DFT results

Formula  Symmetry  System  Method  Remark  Result  measured
corundum-type dititanium trioxide  No. 167  -  SevenNet-l3i5 (machine-learned potential)  -  average volume per atom 10.6 Å³/atom  volume 10.44 Å³/atom (diffraction)
Ti3Ta3Al2C4  No. 156  Hf-for-Ti substitution (site 2 of 3), 16.7% Hf  rVV10  -  N(E) within ~0.4 eV of E_F 0.315 states/eV per atom  -
GaAl4P5(100) surface  No. 44  7.7 Å film  HSE06@PBE  -  ionization potential (IP) 6.17 eV  -
CdZnSSe  Pmm2  Ag substituting for Cd, 1 in 8  LDA  -  computed largest spacing between adjacent energy levels near the Fermi level 0.527 eV; computed HOMO-LUMO gap 0.000 eV  Cd0.5Zn0.5S0.5Se0.5 (wurtzite, P63mc): band gap 2.43 eV (film, 300 K, optical transmission)
CoNiSi4  No. 166  neutral interstitial Co, 24-atom cell, from the pure elements  SCAN  doubtful: it includes the strain energy of another functional's geometry  formation enthalpy 0.14 eV  -
cobalt metal  -  (111)-oriented slab, about 8 Å thick  PBE  -  work function φ 5.04 eV  -
CuAu-I ordered InGaAs2  -  Zn-for-In substitution, 1 in 8  PBEsol  -  substitutional energy 0.36 eV  -
Mg6SnAs  No. 38  -  PBEsol  -  unit cell dimension a 5.095 Å; b lattice parameter 5.979 Å; unit cell dimension c 11.55 Å  -
Ti3VO8  No. 12  -  PBEsol  -  average volume per atom 10.2 Å³/atom  -
strontium sulphite(010) surface  No. 11  13.1 Å film  vdW-DF2  -  ionization potential (IP) 6.29 eV  -
orthorhombic PtSi  Pnma  (001) surface, 8.9 Å film  r2SCAN  doubtful  N(E) within ~0.2 eV of E_F 0.389 states/eV per atom  -
Zr2N2S  No. 194  neutral Zr vacancy, 40-atom cell  PBE  doubtful: the moment doesn't fit the electron count, so bands are partly filled on this k-mesh  net spin magnetization integrated over the cell 2.185 Bohr magnetons; maximum spin magnetic moment on a single atom 0.432 Bohr magnetons  -
In2AlPAs2  Cm  neutral In vacancy, 30-atom cell, from the pure elements  MACE-MPA-0 (machine-learned potential)  -  formation enthalpy 2.48 eV  -
MgSc2Ga2  No. 127  Cd-for-Ga substitution, 25% Cd  PBEsol  -  unit cell dimension a 7.409 Å; mean dopant–neighbour distance over the 9 closest atoms 2.908 Å  -
PtPBr  P3m1  sheet, 2 layers  optB88-vdW  doubtful  ionization potential (IP) 5.55 eV  -
α-cristobalite silicon(IV) oxide(001) surface  No. 92  8.7 Å film  PBEsol  -  CBM depth below vacuum 4.51 eV  SiO2 (amorphous): electron affinity 0.9 eV (300 K, approximate)
Cs2ScInF6  No. 225  -  PBE  -  speed of sound (longitudinal, polycrystalline) 3.256 km/s; polycrystalline transverse sound velocity 1.574 km/s; elastic Debye temperature θ_D 190.4 K  -
GeSi11  No. 156  In-for-Ge substitution, 1 in 4  PBE  doubtful: the moment doesn't fit the electron count, so bands are partly filled on this k-mesh  net spin magnetization integrated over the cell 0.555 Bohr magnetons; maximum spin magnetic moment on a single atom 0.103 Bohr magnetons  -
Al6C3SeS2  -  (10-10) film, about 10 Å thick ({11-20} on the underlying hexagonal axes), with In for the outermost Al  HSE06@PBE  -  ionization potential (IP) 5.03 eV  -
GaAl5SbAs5  No. 6  -  PBE  -  hole effective mass m_h* harmonically averaged over directions 0.242 m_e  -
CrB-type CaSi  Cmcm  Sb substituting for Si, 6.25% Sb  PBEsol  -  unit cell dimension a 4.493 Å; b lattice parameter 10.73 Å; unit cell dimension c 3.882 Å; mean dopant–neighbour distance over the 2 closest atoms 2.708 Å; volumetric strain based on volume per atom 1.407 %  -
Li4C2SO5  No. 5  -  PBEsol  doubtful  electron effective mass 1.82 m_e  -
ScInGaN3  No. 156  -  PBEsol  -  unit cell dimension a 3.163 Å; unit cell dimension c 7.627 Å; volumetric mass density 6.824 g/cm^3; ⟨d_NN⟩ 2.203 Å; minimum interatomic distance 2.167 Å  -
CuAl7  No. 10  neutral Al vacancy (site 1 of 5), 32-atom cell  LDA  -  N(E) within ~0.4 eV of E_F 0.375 states/eV per atom  -